{"formula": "hcp Zn", "sg": "P63/mmc", "case": "Ga substituting for Zn, 1 in 36", "xc": "r2SCAN", "lattice parameter a [Å]": 2.585, "c-axis length [Å]": 5.122, "mean distance between the dopant and its 12 nearest neighbours [Å]": 2.817}
{"formula": "trigonal Ga₆N₅As", "sg": "P3m1", "xc": "PBEsol", "lattice parameter a [Å]": 3.268, "c-axis length [Å]": 16.71}
{"formula": "AuCu3-type ScIn₃", "xc": "PBEsol", "lattice parameter a [Å]": 4.456, "volumetric mass density [g/cm³]": 7.309, "mean distance to the closest neighbouring atom [Å]": 3.151, "minimum atomic pair distance r_min [Å]": 3.151, "measured": "a = 4.477 Å (Cu3Au type)"}
{"formula": "ZrWS₄", "case": "nanosheet", "xc": "PBEsol", "lattice parameter a [Å]": 3.370, "lattice parameter b [Å]": 5.866, "mean distance to the closest neighbouring atom [Å]": 2.444, "thickness d from the bottommost to the topmost atom [Å]": 3.092, "W–neighbour distance averaged over the 6 closest atoms [Å]": 2.430}
{"formula": "Sc2Y3AlN6", "sg": "P2/m", "xc": "PBE", "lattice parameter a [Å]": 5.733, "lattice parameter b [Å]": 3.291, "c-axis length [Å]": 8.072}
{"formula": "α-KHF₂", "sg": "I4/mcm", "case": "S-for-F substitution, 1/16 substitution", "xc": "r2SCAN", "lattice parameter a [Å]": 5.706, "c-axis length [Å]": 6.899, "average distance from the impurity site to its closest neighbour [Å]": 1.585, "relative change in volume per atom [%]": 5.879}
{"formula": "orthorhombic ordered W₀.₅Mo₀.₅", "sg": "Cmmm", "xc": "PBE", "lattice parameter a [Å]": 3.172, "lattice parameter b [Å]": 4.496, "c-axis length [Å]": 4.470, "volumetric mass density [g/cm³]": 14.58, "mean distance to the closest neighbouring atom [Å]": 2.741, "minimum atomic pair distance r_min [Å]": 2.741}
{"formula": "tetragonal LaPd₂Sb₂", "sg": "P4/nmm", "xc": "LDA", "lattice parameter a [Å]": 4.614, "c-axis length [Å]": 10.27, "measured": "a = 4.568, c = 10.266 Å (polycrystal)"}
{"formula": "Ba2ZrTiO6", "sg": "Amm2", "xc": "PBEsol", "lattice parameter a [Å]": 8.063, "lattice parameter b [Å]": 5.832, "c-axis length [Å]": 5.869}
{"formula": "diamond cubic Sn", "case": "substitutional Ge, 1/32 substitution", "xc": "PBEsol", "lattice parameter a [Å]": 6.511, "mean distance between the dopant and its 4 nearest neighbours [Å]": 2.684, "relative change in volume per atom [%]": -1.179}
{"formula": "rhombohedral Mg₂TiGeO₆", "sg": "R3", "case": "Hf-for-Ti substitution, 1/4 substitution", "xc": "LDA", "lattice parameter a [Å]": 5.004, "c-axis length [Å]": 13.63, "mean distance between the dopant and its 6 nearest neighbours [Å]": 2.056, "relative change in volume per atom [%]": 1.407}
{"formula": "orthorhombic WO₂Cl₂", "sg": "Pmc2₁", "xc": "rev-vdW-DF2", "lattice parameter a [Å]": 8.002, "lattice parameter b [Å]": 3.870, "c-axis length [Å]": 7.664, "volumetric mass density [g/cm³]": 4.012, "mean distance to the closest neighbouring atom [Å]": 1.997, "mean interlayer spacing ⟨d⟩ [Å]": 8.002, "measured": "WO2Cl2 (orthorhombic): density = 4.67 g/cm³ (298 K)"}